| formula | space group | functional | remark | result | expt. |
|---|---|---|---|---|---|
| iron orthoniobate | C2/m, no. 12 | r²SCAN+U+rVV10 | - | largest atomic moment 3.93 μB; magnetisation 0.00 T; lead of parallel spins over the best other order -88 meV per magnetic atom | - |
| CsCuUSe3 | Cmcm, no. 63 | r²SCAN+rVV10 | - | energy of formation -1.35 eV per atom | - |
| Li3TiCl6 | C2/m, no. 12 | DFT-r2SCAN | - | density 2.30 g/cm³; energy above competing phases 20 meV/atom; cohesive energy 3.71 eV/atom | - |
| uranium arsenide | Pm-3m, no. 221 | DFT-PBE | - | energy of formation -0.59 eV per atom | UAs (Fm-3m): formation enthalpy = -234.3 kJ/mol (298.15 K, National Bureau of Standards selected thermochemical value) |
| dimanganese trioxide | C2/m, no. 12 | r²SCAN+U+rVV10 | - | energy of formation -1.81 eV per atom | Mn2O3 (phase not stated): formation enthalpy = -971 kJ/mol (298 K) |
| Hf2TaB6 | P6/mmm, no. 191 | DFT-PBE | - | net moment 0.00 μB per atom | - |
| indium disilicate | C2/m, no. 12 | DFT-HSE06 | - | calculated least direct gap 4.79 eV | - |
| CeMg2Ge2 | P-3m1, no. 164 | DFT-PBE | - | volume 23.9 Å³ per atom | - |
| TaOsSi | F-43m | DFT-r2SCAN | - | volume 17.4 Å³ per atom | - |
| KBaSb | P-62m | DFT-HSE06 | - | calculated least direct gap 1.21 eV | - |
| Mg2Mn2AsBr5 | P-3m1, no. 164 | r²SCAN+U+rVV10 | - | calculated least direct gap 1.76 eV | - |
| MgFe2SnS6 | P-3m1, no. 164 | DFT-r2SCAN | - | density 3.39 g/cm³; energy above competing phases 59 meV/atom; cohesive energy 3.89 eV/atom | - |
| LuBiO2Cl2 | P4mm, no. 99 | r²SCAN+rVV10 | - | energy of formation -2.45 eV per atom | - |
| HoRhBi | Pnma | DFT-PBE | - | density 11.67 g/cm³; energy above competing phases 40 meV/atom; states at Fermi level 0.592 per eV per atom | - |
| H30Si14C6O25 | P1 | an optimally tuned hybrid | - | calculated band gap 11.05 eV | - |
| ZnInAlTe4 | I-4, no. 82 | r²SCAN+rVV10 | - | net moment 0.00 μB per atom | - |
| Na7LiGe2O8 | P1, no. 1 | DFT-r2SCAN | - | calculated band gap 3.71 eV | - |
| Zr3Pd2CuAl3 | P-62m | DFT-r2SCAN | - | volume 17.3 Å³ per atom | - |
| BaGeF6 | R-3m | DFT-r2SCAN | - | volume 13.8 Å³ per atom | volume = 13.63 Å³/atom (diffraction) |
| BeH2B2O5 | C2, no. 5 | r²SCAN0 | - | calculated band gap 7.70 eV | - |
| SrSm2BeO5 | Pna21 | DFT-HSE06 | 4f levels left out | calculated band gap 5.46 eV | - |
| β-cristobalite silicon dioxide | Fd-3m, no. 227 | r²SCAN0 | - | energy of formation -3.08 eV per atom | formation enthalpy = -216.1 kcal/mol (β-cristobalite, 298 K) |
| SbO2F | C2/m, no. 12 | DFT-HSE06 | - | calculated band gap 2.36 eV | - |
| NiPd3 | Pnma, no. 62 | DFT-r2SCAN | - | volume 14.1 Å³ per atom | - |
| K2Ag(CN)2 | I4/mmm, no. 139 | DFT-r2SCAN | - | volume 24.4 Å³ per atom | - |
| AgBiSnSe3 | R3m, no. 160 | HSEsol | - | volume 26.7 Å³ per atom | - |
| RbNaTiO3 | C2/c | r²SCAN+rVV10 | - | bulk modulus 72 GPa | - |
| Al5C3N | R-3m, no. 166 | DFT-r2SCAN | - | density 3.02 g/cm³; energy above competing phases 72 meV/atom; cohesive energy 5.53 eV/atom; states at Fermi level 0.042 per eV per atom | Al5C3N (P63mc): density = 3.039 g/cm³ (X-ray density, X-ray diffraction) |
| VRhGe | Pnma, no. 62 | DFT-r2SCAN | - | energy of formation -0.53 eV per atom | - |
| LuMg2TaN4 | C2/c | DFT-r2SCAN | - | density 8.49 g/cm³; energy above competing phases 52 meV/atom; cohesive energy 5.81 eV/atom | - |
| Fe3IrP8 | P2/m, no. 10 | DFT-r2SCAN | the magnetic order is undecided | net moment 0.08 μB per atom | - |
| Ta3O7F | Cmmm, no. 65 | DFT-r2SCAN | - | energy of formation -3.10 eV per atom | - |